DFT results

PET-OMat-S (machine-learned potential) run on GeSi3O8 (Immm), +2.25% shear strain between [010] and [100] (remark: without LO-TO splitting) finished: highest Γ-point phonon frequency = 877 cm-1
PET-OMAD-S (machine-learned potential) run on MgCdGe2O6 (R3) (remark: without LO-TO splitting) finished: highest Γ-point phonon frequency = 675 cm-1
DFT (PBEsol) run on GaAlP2 (R3m, #160) (remark: without LO-TO splitting) finished: highest Γ-point phonon frequency = 437 cm-1
DFT (PBE) run on chalcopyrite copper gallium ditelluride (I-42d, #122), (001) biaxial strain, ε = +1.6% (remark: without LO-TO splitting) finished: highest Γ-point phonon frequency = 191 cm-1
PBE+D3(BJ) run on SnPtS4 (P2/m), -2.25% biaxial strain in the (001) plane (remark: without LO-TO splitting) finished: highest Γ-point phonon frequency = 337 cm-1
PET-OMat-S (machine-learned potential) run on VSi5C5Sn (Cm, #8) (remark: without LO-TO splitting) finished: highest Γ-point phonon frequency = 888 cm-1
DFT (PBEsol) run on HgZnS2 (P63mc) (remark: without LO-TO splitting) finished: highest Γ-point phonon frequency = 329 cm-1
DFT (PBEsol) run on hexagonal lanthanum sesquioxide (remark: without LO-TO splitting) finished: highest Γ-point phonon frequency = 439 cm-1; vs observed: highest zone-centre phonon = 408 cm⁻¹ (single crystal, Raman spectroscopy)
DFT (PBEsol) run on CuAu-ordered AlGaN2 (P-4m2), +1% biaxial strain in the (001) plane (remark: without LO-TO splitting) finished: highest Γ-point phonon frequency = 673 cm-1
vdW-DF-C09 run on AgVP2 (R-3m, #166) (remark: without LO-TO splitting) finished: highest Γ-point phonon frequency = 419 cm-1
SevenNet-0 (machine-learned potential) run on Eu2TeSe (R-3m, #166) (remark: without LO-TO splitting) finished: highest Γ-point phonon frequency = 122 cm-1
DFT-LDA run on brucite MgH2O2 (remark: without LO-TO splitting) finished: highest Γ-point phonon frequency = 3658 cm-1; vs observed: highest zone-centre phonon = 3650 cm⁻¹ (layered 1T brucite type, Raman spectroscopy)
MACE-MPA-0 (machine-learned potential) run on Sr2RhO2S2 (Imm2) (remark: doubtful: it relaxed to a cell whose proportions differ from the given one's by over 8%; without LO-TO splitting) finished: highest Γ-point phonon frequency = 541 cm-1
DFT (PBE) run on In2Al2Sb3As (R3m, #160), in the Ga2Al2Sb3As lattice (remark: without LO-TO splitting) finished: highest Γ-point phonon frequency = 373 cm-1
SevenNet-0+D3(BJ) (machine-learned potential) run on LaAgSeTe (P21/c, #14) (remark: without LO-TO splitting) finished: highest Γ-point phonon frequency = 162 cm-1
MACE-MPA-0 (machine-learned potential) run on wurtzite GaAs (P63mc), +1.2% uniaxial strain along [0001] (remark: without LO-TO splitting) finished: highest Γ-point phonon frequency = 244 cm-1; vs observed: GaAs (P63mc): highest zone-centre phonon = 267 cm⁻¹ (nanostructure, Raman scattering at room temperature)
DFT (PBEsol) run on Al2AsSb (P3m1, #156) (remark: without LO-TO splitting) finished: highest Γ-point phonon frequency = 354 cm-1
GFN1-xTB (tight binding) run on hexagonal gallium mononitride (remark: without LO-TO splitting) finished: highest Γ-point phonon frequency = 461 cm-1; vs observed: highest zone-centre phonon = 692 cm⁻¹ (300 K, inelastic x-ray scattering)
PET-OMat-S (machine-learned potential) run on TiTa3Ru4 (Cmmm, #65) (remark: without LO-TO splitting) finished: highest Γ-point phonon frequency = 257 cm-1
r2SCAN meta-GGA run on NiAs-type manganese monoselenide (remark: without LO-TO splitting) finished: highest Γ-point phonon frequency = 217 cm-1
SevenNet-l3i5 (machine-learned potential) run on Ba2ZrSnO6 (Fm-3m, #225) (remark: without LO-TO splitting) finished: highest Γ-point phonon frequency = 759 cm-1
DFT (PBEsol) run on SbSe3 (P4/mmm), +5.4% shear strain between [001] and [100] (remark: without LO-TO splitting) finished: highest Γ-point phonon frequency = 119 cm-1
DFT (PBEsol) run on YAlN2 (P3m1) (remark: without LO-TO splitting) finished: highest Γ-point phonon frequency = 753 cm-1
GFN1-xTB (tight binding) run on Si2GeSn (P3m1), -3% biaxial strain in the (0001) plane (remark: without LO-TO splitting) finished: highest Γ-point phonon frequency = 386 cm-1
MACE-MPA-0 (machine-learned potential) run on Pb2HfGeSi2N8 (Cm, #8) (remark: without LO-TO splitting) finished: highest Γ-point phonon frequency = 743 cm-1
MACE-MPA-0+D3(BJ) (machine-learned potential) run on ScInAl2O6 (Cm, #8) (remark: without LO-TO splitting) finished: highest Γ-point phonon frequency = 770 cm-1
MACE-MPA-0 (machine-learned potential) run on LaYAl2O6 (I-42m, #121) (remark: without LO-TO splitting) finished: highest Γ-point phonon frequency = 738 cm-1
DFT-LDA run on CdCl2-type NiCl2 (R-3m), at 4.5 GPa (remark: without LO-TO splitting) finished: highest Γ-point phonon frequency = 309 cm-1
SevenNet-0 (machine-learned potential) run on Pt2PdNiSi4 (Pm, #6) (remark: without LO-TO splitting) finished: highest Γ-point phonon frequency = 351 cm-1
r2SCAN meta-GGA run on MgCu2-type ZrV2, (001) biaxial strain, ε = +2.4% (remark: without LO-TO splitting) finished: highest Γ-point phonon frequency = 222 cm-1
PET-MAD-S 1.6 (machine-learned potential) run on TaSi4CGe4 (R3m, #160) (remark: without LO-TO splitting) finished: highest Γ-point phonon frequency = 734 cm-1
MACE-MPA-0 (machine-learned potential) run on GaNbC2 (P63mc, #186), (11-20) biaxial strain, ε = +1.5% (remark: doubtful: it relaxed to a cell whose proportions differ from the given one's by over 8%; without LO-TO splitting) finished: highest Γ-point phonon frequency = 543 cm-1